BiOsBa<sub>2</sub>O<sub>6</sub> (R-3, rhombohedral) was studied in HSE06, where its largest spin moment on one atom equals 2.222 μB. Within PET-MAD-S 1.6 (machine-learned potential), Zn<sub>3</sub>Au<sub>4</sub>Zr<sub>2</sub> (C2/m, monoclinic) is found to have a formation energy of -0.41 eV/atom. W<sub>4</sub>Ti (I4/m, tetragonal) was studied in PBEsol, where its volume equals 15.6 Å³/atom. Sn<sub>2</sub>ZrHf<sub>2</sub>S<sub>10</sub> (P-3m1, trigonal) was studied in r2SCAN, where its hole mass (harmonic mean over directions) equals 1.132 m_e. MnS (I-4m2, tetragonal) was studied in LDA, where its net magnetic moment equals 0.00 μB/atom. Rb<sub>2</sub>SiH<sub>6</sub> (Fm-3m, cubic) was studied in PBEsol, where its lowest optical phonon at the zone centre (negative if imaginary) equals 89.34 cm⁻¹, its mean electronic relative permittivity equals 3.111, its long-wavelength refractive index (mean over directions) equals 1.764 and its birefringence (extraordinary less ordinary index) equals 0.000. CaPAsO<sub>6</sub> (P312, trigonal) was studied in SevenNet-0 (machine-learned potential), where its elastic constant C44 equals 49.90 GPa, its Poisson's ratio (Hill average) equals 0.270, its longitudinal speed of sound in a polycrystal equals 7.356 km/s, its transverse speed of sound in a polycrystal equals 4.132 km/s and its elastic Debye temperature equals 613.5 K. Within vdW-DF2, BiAg<sub>2</sub>LaO<sub>2</sub>Se<sub>2</sub> (P4mm, tetragonal) is found to have a volume of 22.3 Å³/atom. Within PBEsol, NbLi<sub>3</sub>O<sub>4</sub> (I-42m, tetragonal) (remark: without LO-TO splitting) is found to have a highest zone-center phonon frequency of 805 cm-1. perovskite NiLuO<sub>3</sub> (Pnma, orthorhombic) (shear strain of +4.5% between the [010] and [100] directions) was studied in HSE06, where its density of states within about 0.4 eV of the Fermi level equals 0.088 states/eV per atom, its spin polarisation near the Fermi level equals 100 % and its largest spin moment on one atom equals 1.164 μB. In experiments on NiLuO3 (Pnma), the ordered moment is 1.4 μB (for Ni, the larger of two Ni sites' moments, at 2 K, by neutron diffraction, on a powder). Within SevenNet-l3i5 (machine-learned potential), Ir7NiGe4 (C2/m) (remark: without LO-TO splitting) is found to have a highest zone-center phonon frequency of 265 cm-1. Within vdW-DF-cx, Pd (Fm-3m, cubic) is found to have a bulk modulus of 201 GPa. Measurements on it find a bulk modulus of 181 GPa. Within HSE06, PdGeS (Pca2<sub>1</sub>, orthorhombic) (+1.5% biaxial strain parallel to (010)) is found to have a calculated band gap of 0.42 eV. Within r2SCAN, LiMgCu12Al2 (Imm2) (+1.6% biaxial strain in the (010) plane) is found to have a volume of 12.4 Å³/atom. SrSiCl<sub>6</sub> (Fm-3m, cubic) was studied in LDA, where its formation energy equals -1.69 eV/atom. Within DD-RSH-CAM, cubic double perovskite TaAlSr<sub>2</sub>O<sub>6</sub> is found to have a median energy of the optical transitions of 12.58 eV. Zn<sub>4</sub>Cd<sub>3</sub>SSe<sub>6</sub> (Cm, monoclinic) (+1.5% [010] uniaxial strain, lateral dimensions fixed) was studied in PBEsol, where its calculated band gap equals 0.81 eV. Zn<sub>3</sub>Hg<sub>2</sub>MgTe<sub>6</sub> (P3m1, trigonal) was studied in HLE16, where its mean electron effective mass equals 0.11 m_e. Within LDA, VNi7 (Fm-3m) is found to have a net magnetic moment of 0.10 μB/atom. BaBiSbO6 (P312) (on the lattice of BaBiAsO6) was studied in r2SCAN, where its mean distance to the nearest neighbour equals 2.061 Å and its mean distance from the Sb site to its 6 nearest neighbours equals 1.977 Å. L12 AlPt<sub>3</sub> (-0.8% biaxial strain parallel to (110)) was studied in r2SCAN, where its density equals 17.41 g/cm³, its mean distance to the nearest neighbour equals 2.729 Å, its shortest distance from Pt to its first shell of neighbours equals 2.729 Å, its longest distance from Pt to its first shell of neighbours equals 2.772 Å and its strain normal to the (110) plane equals 0.737 %. As measured, unstrained AlPt3 (phase not stated) has a density of 17.453 g/cm³ (X-ray). GaHgMn<sub>2</sub> (P4/mmm, tetragonal) was studied in r2SCAN, where its net magnetic moment equals 1.99 μB/atom. K3SeO4F (P-43m) was studied in PBEsol (remark: doubtful: two programs disagree under PBEsol), where its formation energy equals -1.74 eV/atom. Within HSE06, LuSrF<sub>5</sub> (C2/c, monoclinic) is found to have a volume of 13.5 Å³/atom. Ge<sub>3</sub>Sc<sub>2</sub>Se<sub>3</sub>Te<sub>3</sub> (R3m, rhombohedral) was studied in r2SCAN+rVV10, where its density equals 5.240 g/cm³, its mean distance to the nearest neighbour equals 2.713 Å, its lattice constant a equals 3.935 Å, its lattice constant c equals 65.76 Å and its mean distance from the Sc site to its 6 nearest neighbours equals 2.746 Å. CdSnTeSe (P4/mmm, tetragonal) (external pressure of 2 GPa) was studied in r2SCAN, where its lattice constant a equals 4.264 Å, its lattice constant c equals 5.868 Å, its density equals 6.813 g/cm³, its mean distance to the nearest neighbour equals 2.934 Å, its shortest distance from Cd to its first shell of neighbours equals 2.934 Å and its longest distance from Cd to its first shell of neighbours equals 3.015 Å. Within r2SCAN, MoZnF<sub>6</sub> (R-3, rhombohedral) is found to have a net magnetic moment of 0.25 μB/atom. Within SG4, In<sub>4</sub>Ga<sub>3</sub>As<sub>4</sub>Sb<sub>3</sub> (R3m, rhombohedral) (remark: doubtful: it includes the strain energy of another functional's geometry) is found to have a formation energy of -0.12 eV/atom. Hf2Ti2Mn3Ir (Pmmm) (+0.8% biaxial strain in the (100) plane) was studied in r2SCAN (remark: doubtful), where its net magnetic moment equals 0.18 μB/atom. Ba4CdO5 (I4/m) (on the lattice of Ba4SrO5) was studied in SCAN+rVV10 (remark: doubtful), where its hole mass (harmonic mean over directions) equals 1.108 m_e. CsGeBiI<sub>6</sub> (P-31m, trigonal) was studied in LDA (remark: doubtful: it includes the strain energy of another functional's geometry), where its formation energy equals -0.91 eV/atom. HgWO4 (I41/a) was studied in mBJ, where its mean electron effective mass equals 0.76 m_e.